Computed values

Task: estimate the PET-OMat-S (machine-learned potential) result for Ba<sub>2</sub>FeNbO<sub>6</sub> in P4/mmm, no. 123 (remark: not the ground state).
Answer: bulk modulus 139 GPa

Task: estimate the r²SCAN result for CdZnSb4 in F222.
Answer: bulk modulus 36 GPa

Q: What does PBE give for RuCo3Si8 in Cmmm?
A: The bulk modulus is 176 GPa.

Task: estimate the r²SCAN result for NaCl-type CdS.
Answer: bulk modulus 83 GPa
When CdS (P63mc) is measured, the bulk modulus is 62 GPa.

Task: estimate the PBE result for ordered Mg<sub>0.5</sub>Zn<sub>0.5</sub>Sc<sub>2</sub>O<sub>4</sub> in F-43m, no. 216.
Answer: bulk modulus 146 GPa

Task: estimate the vdW-DF-cx result for fluorite-type SnO2 in Fm-3m (on the lattice of ZrO2).
Answer: bulk modulus 226 GPa
Experiment gives unstrained SnO2 (P42/mnm) a bulk modulus of 212.3 GPa (adiabatic).

Q: What does PET-OMat-S (machine-learned potential) give for TaNbP2 in P-6?
A: The bulk modulus is 140 GPa.

Task: estimate the MACE-MPA-0 (machine-learned potential) result for Hg3SSeTe in P3m1.
Answer: bulk modulus 39 GPa

Task: estimate the PET-MAD-S 1.6+D3(BJ) (machine-learned potential) result for ordered In<sub>0.5</sub>Ga<sub>0.5</sub>Sb in P3m1, no. 156.
Answer: bulk modulus 46 GPa

Task: estimate the PET-OMat-S (machine-learned potential) result for VPtSi in F-43m, no. 216.
Answer: bulk modulus 168 GPa

Q: What does vdW-DF-C09 give for Li3Sb in Fm-3m (on the lattice of Li3Bi)?
A: The bulk modulus is 25 GPa.

Task: estimate the PBEsol result for ordered In<sub>1.5</sub>Al<sub>0.5</sub>O<sub>3</sub> in R3, no. 146.
Answer: bulk modulus 173 GPa

Task: estimate the r²SCAN result for L12 Pt3In in Pm-3m.
Answer: bulk modulus 219 GPa

Q: What does SevenNet-0 (machine-learned potential) give for In5Ga3 in C2/m (remark: doubtful)?
A: The bulk modulus is 34 GPa.

Task: estimate the PBE+D3(BJ) result for Mg<sub>2</sub>PI in R3m, no. 160 (lattice fixed to that of Mg<sub>2</sub>PBr).
Answer: bulk modulus 44 GPa

Q: What does PBE give for wurtzite InSb in P6<sub>3</sub>mc, no. 186?
A: The bulk modulus is 37 GPa.
As measured, InSb (zincblende, F-43m) has a bulk modulus of 47 GPa.

Q: What does PET-MAD-S 1.6 (machine-learned potential) give for Sn<sub>2</sub>PbSi in P-4m2, no. 115?
A: The bulk modulus is 44 GPa.

Q: What does PBE give for trigonal Te in P3<sub>1</sub>21, no. 152?
A: The bulk modulus is 21 GPa.
In the lab, it shows a bulk modulus of 23 GPa (298 K, isothermal).

Task: estimate the PET-OMat-S (machine-learned potential) result for L12 PtFe<sub>3</sub>.
Answer: bulk modulus 133 GPa

Q: What does PET-OMAD-S (machine-learned potential) give for ordered Ta<sub>0.5</sub>Nb<sub>0.5</sub>C in P-6m2, no. 187?
A: The bulk modulus is 240 GPa.

Task: estimate the PBEsol result for Sb in Im-3m, no. 229.
Answer: bulk modulus 71 GPa
Measurements on Sb (R-3m) find a bulk modulus of 39.7 GPa (298 K, high-pressure X-ray diffraction).

Task: estimate the LDA result for SnC<sub>7</sub> in P-43m, no. 215.
Answer: bulk modulus 300 GPa

Task: estimate the SevenNet-l3i5 (machine-learned potential) result for In5ScN6 in R3.
Answer: bulk modulus 126 GPa

Task: estimate the PET-MAD-S 1.6 (machine-learned potential) result for Mg5S4Se in R3m.
Answer: bulk modulus 55 GPa